First-principles data

With PET-OMat-S (machine-learned potential), we obtain for YScZnAg [F-43m] a volume of 22 Å³/atom.

With HSE06, we obtain for MoPt2-type WPt2 (at 4 GPa) a volume of 15 Å³/atom.

Calculations on BaPbBO3Br [P3] (under biaxial strain of +2.4% in the (0001) plane) with r²SCAN yield a calculated smallest direct gap of 4.476 eV.

With BLYP, we obtain for NbWSi2C4 [P3m1] a density of states within about 0.2 eV of the Fermi level of 0.442 states/eV per atom.

With MACE-MPA-0 (machine-learned potential), we obtain for Ca2SnGeSe4 [P2/m] (-2.25% biaxial strain in the (001) plane) an energy relative to the unstrained cell of 6.827 meV/atom and a mean in-plane stress, positive in tension of -1.870 GPa.

With PBEsol, we obtain for V4Mo3 [R-3m] a lowest optical phonon at the zone centre (negative if imaginary) of 171.4 cm⁻¹, a resistivity from phonons at 300 K (in the basal plane) of 10.88 μΩ cm, a resistivity from phonons at 300 K (along c) of 10.62 μΩ cm, an electron-phonon coupling constant λ of 0.394 and an electrons' mean free path at 300 K of 7.311 nm.

Calculations on NiAs-type AlAs [P63/mmc] with r²SCAN yield a volume of 18 Å³/atom. As measured, AlAs (F-43m) has a volume of 22.67 Å³/atom (diffraction).

With PET-OMat-S (machine-learned potential), we obtain for SrZn3 [R-3m] an elastic constant C44 of 11.93 GPa, a Poisson's ratio (Hill average) of 0.264, a longitudinal speed of sound in a polycrystal of 3.649 km/s, a transverse speed of sound in a polycrystal of 2.067 km/s and an elastic Debye temperature of 239.2 K.

With LDA, we obtain for GeSi2 [Imma] (-3% biaxial strain in the (001) plane) a volume of 20 Å³/atom.

With r²SCAN, we obtain for AgCuIn2S4 [I-42m] (remark: doubtful) a lattice thermal conductivity along the c axis at 300 K of 2.639 W/(m K).

Calculations on Mo2Cu3Ag3 [Amm2] (lattice parameters set to Mo2Ru3Ag3 values) with r²SCAN yield a density of states within about 0.2 eV of the Fermi level of 0.893 states/eV per atom.

Calculations on V2Ga [I4/mmm] with LDA yield a volume of 13 Å³/atom.

With r²SCAN, we obtain for chalcopyrite AgAlS2 a lattice constant a of 5.723 Å, a lattice constant c of 10.34 Å, a density of 3.903 g/cm³, a mean distance to the nearest neighbour of 2.333 Å, a shortest distance from Ag to its first shell of neighbours of 2.564 Å and a longest distance from Ag to its first shell of neighbours of 2.564 Å. Experimentally, it has a = 5.695, c = 10.26 Å and a density of 3.94 g/cm³ (chalcopyrite).

With SG4, we obtain for Cd2Si2PAs3 [C2] a shear modulus (Hill average) of 32.45 GPa, a Young's modulus (Hill average) of 84.66 GPa, a Poisson's ratio (Hill average) of 0.304, a longitudinal speed of sound in a polycrystal of 4.864 km/s, a transverse speed of sound in a polycrystal of 2.579 km/s and an elastic Debye temperature of 302.5 K.

Calculations on MgGa2SiP4 [I-42m] with r²SCAN yield a density of 3.183 g/cm³, a mean distance to the nearest neighbour of 2.315 Å, a lattice constant a of 5.560 Å, a lattice constant c of 10.66 Å and a mean distance from the P site to its 4 nearest neighbours of 2.378 Å.

With TM, we obtain for ZrTi3Ag4 [P4mm] a density of states within about 0.2 eV of the Fermi level of 0.615 states/eV per atom.

With PET-OMAD-S (machine-learned potential), we obtain for PbZnSe2 [Cm] a volume of 28 Å³/atom.

Calculations on In5GaN4As2 [P1] with HSE06 yield a density of states within about 0.4 eV of the Fermi level of 0.055 states/eV per atom and an energy of mixing from In3N2As and Ga3N2As in the Imm2 structure of 16.02 meV/atom.

With r²SCAN, we obtain for CsH2N [P1] a volume of 19 Å³/atom.

Calculations on A15 Ti3Ir [Pm-3n] (under biaxial strain of +3.6% in the (001) plane) with LDA yield a volume of 15 Å³/atom. Experiment gives unstrained Ti3Ir (Pm-3n) a volume of 15.71 Å³/atom (diffraction).

Calculations on B2NP [P-4m2] (+3% biaxial strain in the (110) plane) with PBEsol (remark: without LO-TO splitting) yield a top optical phonon of 932 cm-1.

With PBEsol+DMFT, we obtain for CrB-type NiB a largest lasting moment of a d shell in the paramagnet of 0.030 μB, a largest instantaneous moment of a d shell of 1.054 μB and a mass enhancement of the quasiparticles of 1.167.

With PBEsol, we obtain for FrKF2 [R-3m] an energy of formation of -2.6 eV/atom.

Calculations on SrNi2Si2 [I4/mmm] (under biaxial strain of -3.6% in the (001) plane) with PBEsol yield a lowest optical phonon at the zone centre (negative if imaginary) of 154.9 cm⁻¹.

Calculations on Zn4SeTe3 [P3m1] with PBEsol yield a bulk modulus of 53 GPa.

Calculations on Y2Sc2InN5 [Immm] with PET-OMAD-S (machine-learned potential) yield a lowest optical phonon at the zone centre (negative if imaginary) of 87.97 cm⁻¹.

With r²SCAN, we obtain for D022 TaNi3 [I4/mmm] (-2.4% biaxial strain in the (001) plane) a lattice constant a of 3.513 Å, a lattice constant c of 7.592 Å, a density of 12.66 g/cm³, a mean distance to the nearest neighbour of 2.484 Å, a shortest distance from Ta to its first shell of neighbours of 2.484 Å and a longest distance from Ta to its first shell of neighbours of 2.586 Å. When unstrained TaNi3 (D022, I4/mmm) is measured, a = 3.627, c = 7.455 Å.

Calculations on LaRh2Zn3 [P6/mmm] (+2% [1-100] uniaxial strain, lateral dimensions fixed) with HSE06 (remark: without LO-TO splitting) yield a top optical phonon of 227 cm-1.

Calculations on Ca4N2HCl [R-3m] with HSE06 (remark: without LO-TO splitting) yield a top optical phonon of 829 cm-1.

With PBEsol, we obtain for Rh2In3 [P-3m1] (at 4 GPa) (remark: without LO-TO splitting) a top optical phonon of 214 cm-1.

Calculations on CaPd2As4 [I4/mmm] with HSE06 yield an energy of formation of -0.5 eV/atom.

Calculations on 4H-SnS2 with rev-vdW-DF2 yield a calculated smallest direct gap of 1.314 eV. As measured, SnS2 (CdI2 type, P-3m1) has a smallest direct gap of 2.88 eV (single crystal, forbidden direct transitions, optical absorption).